First-principles data

At the LDA level, AlSc6InN8 (C2/m) shows a theoretical minimum direct band gap of 0.431 eV. In experiments on CsPbCl1.5Br1.5 (alloy, Pnma) at ambient pressure, the band gap is 2.72 eV. According to HSE06, tetragonal ordered CsPbCl1.5Br1.5 (P-4m2, no. 115) (at 4 GPa) has a theoretical minimum direct band gap of 1.949 eV. According to r2SCAN, monoclinic TiNb2TaC4 (P2/m, no. 10) (+1.2% uniaxial strain along [010]) has a length of lattice vector a of 5.423 Å, a length of lattice vector b of 3.177 Å, a lattice constant c of 5.434 Å, a density ρ of 8.710 g/cm^3, an average distance from each atom to its closest neighbor of 2.209 Å and a shortest Ti–neighbor distance in the first coordination shell of 2.195 Å. At the PBEsol level, tetragonal ordered PbS0.5Se0.5 (P4/mmm, no. 123) (+3% uniaxial strain along [001], other dimensions held) shows an average distance from each atom to its closest neighbor of 3.003 Å, a shortest S–neighbor distance in the first coordination shell of 3.003 Å and a longest S–neighbour distance in the first coordination sphere of 3.091 Å. According to LDA, trigonal HfSi3C2Ge2 (P3m1, no. 156) has a DOS within ~0.2 eV of E_F of 0.282 states/eV per atom. At the PET-OMAD-S (machine-learned potential) level, trigonal Sn3Ge4Si5 (P3m1, no. 156) (-1% biaxial strain in the (0001) plane) shows a cell volume per atom of 24 Å3/atom. According to PBE, cubic Al4P3N (P-43m, no. 215) has a cell volume per atom of 18 Å3/atom. At the GFN1-xTB (tight binding) level, trigonal ordered Si0.5Ge0.5 (P3m1, no. 156) (+3.6% biaxial strain in the (0001) plane, other dimensions held) shows a lowest zone-center optical phonon frequency (negative if imaginary) of 59.30 cm^-1. According to RPBE, tetragonal B2Te5 (I4/m, no. 87) has a m_e* of 0.53 m_e. At the MACE-MPA-0 (machine-learned potential) level, monoclinic NiZnGa4 (C2/m, no. 12) (-0.75% biaxial strain in the (001) plane) shows an energy difference ΔE with respect to the unstrained lattice of 0.680 meV atom⁻¹ and a direction-averaged in-plane stress σ_ip (positive for tension) of -0.854 GPa. According to PET-OMAD-S (machine-learned potential), rhombohedral ordered Mg0.5Zn0.5O (R-3m, no. 166) (-2% uniaxial strain along [0001]) has an energy difference ΔE with respect to the unstrained lattice of 3.340 meV atom⁻¹ and a stress along the uniaxial loading direction (positive for tension) of -5.517 GPa. According to PET-OMat-S (machine-learned potential), a nanosheet of ordered W0.5Mo0.5Te2 (+1.5% uniaxial strain in its plane, at right angles to a shortest lattice vector) has an energy difference ΔE with respect to the unstrained lattice of 1.806 meV atom⁻¹ and a uniaxial stress (tension positive) of 1.085 N/m. At the GW (G0W0@PBE) level, MgHgZnTe3 (P3m1) (-4.5% biaxial strain in the (0001) plane) shows a theoretical minimum direct band gap of 0.792 eV. According to PBEsol, a nanosheet of BiInS3 (on the lattice of BiInSe3) (remark: without LO-TO splitting) has a highest phonon wavenumber at q = 0 (without LO–TO splitting) of 253 cm^-1. According to r2SCAN, a nanosheet of WSeTe (+0.5% uniaxial strain along a shortest lattice vector) has a VBM depth below vacuum of 5.0 eV. According to LDA, orthorhombic SnZnTe2 (Pmmn, no. 59) (at 4 GPa) has a total DOS at the Fermi energy of 0.329 states/eV per atom. At the r2SCAN level, tetragonal Ba3ZrTi2O9 (P4/mmm, no. 123) shows a theoretical E_g of 2.2 eV. According to SevenNet-l3i5 (machine-learned potential), orthorhombic MoPtSe4 (Cmmm, no. 65) has a cell volume per atom of 23 Å3/atom. According to B3LYP, rhombohedral ordered CuBr0.5I0.5 (R3m, no. 160) has a theoretical E_g of 2.4 eV. According to PET-MAD-S 1.6 (machine-learned potential), Hf3ZrO8 (P-42m) has a cell volume per atom of 11 Å3/atom. At the PBE+D3 level, a nanosheet of Al2BN3 (-2% biaxial strain in its plane) shows an energy difference ΔE with respect to the unstrained lattice of 23.45 meV atom⁻¹ and an average in-plane stress (tensile positive) of -5.360 N/m. According to EAM (force field), orthorhombic TaW (Cmmm, no. 65) (-2.25% uniaxial strain along [001], other dimensions held) has an energy difference ΔE with respect to the unstrained lattice of 11.03 meV atom⁻¹ and a stress along the uniaxial loading direction (positive for tension) of -9.570 GPa. According to LDA, trigonal Zn2AsBr (P3m1, no. 156) has a C44 of 7.06 GPa, a VRH Poisson's ratio of 0.368, a longitudinal sound velocity v_l (polycrystalline) of 3.416 km/s, a speed of sound (shear waves, polycrystal) of 1.562 km/s and a Debye temperature derived from elastic moduli of 181.7 K. At the PBEsol level, orthorhombic Pb3C2Ge (Cmc21, no. 36) (at 4 GPa) shows a length of lattice vector a of 3.558 Å, a length of lattice vector b of 23.73 Å, a lattice constant c of 5.863 Å, a density ρ of 9.637 g/cm^3, an average distance from each atom to its closest neighbor of 2.329 Å and a shortest C–neighbor distance in the first coordination shell of 2.226 Å. At the Stillinger-Weber (force field) level, a sheet of W2MoS3Se3 (+2% biaxial strain in its plane) shows an energy difference ΔE with respect to the unstrained lattice of 10.19 meV atom⁻¹ and an average in-plane stress (tensile positive) of 2.624 N/m. According to PBEsol, rhombohedral CaCeFe2O6 (R32, no. 155) (at 8 GPa) has a cell volume per atom of 10 Å3/atom. At the WC level, TaNbN2 (P-6m2) (+2.4% uniaxial strain along [1-100]) shows a DOS within ~0.2 eV of E_F of 0.077 states/eV per atom, an energy difference ΔE with respect to the unstrained lattice of 10.36 meV atom⁻¹ and a stress along the uniaxial loading direction (positive for tension) of 12.80 GPa. According to PBEsol, monoclinic ZrS2 (P21/c, no. 14) (+0.8% biaxial strain in the (010) plane) has a cell volume per atom of 20 Å3/atom. According to LAK, monoclinic Si2GeC (Cm, no. 8) (at 8 GPa) has a DOS within ~0.2 eV of E_F of 0.110 states/eV per atom. At the PBEsol level, InGa3Al2P6 (P-4m2) (-2% biaxial strain in the (110) plane) (remark: doubtful) shows a mean high-frequency relative permittivity of 9.944 and a n_avg (long-wavelength limit, mean over directions) of 3.153. At the r2SCAN level, orthorhombic CoNiCuAl3 (Cmcm, no. 63) (at 3 GPa) shows a DOS within ~0.4 eV of E_F of 0.459 states/eV per atom. At the PET-OMat-S (machine-learned potential) level, cubic ZnHfF6 (Fm-3m, no. 225) (-2.4% biaxial strain in the (110) plane) shows an energy difference ΔE with respect to the unstrained lattice of 7.777 meV atom⁻¹ and a direction-averaged in-plane stress σ_ip (positive for tension) of -3.219 GPa.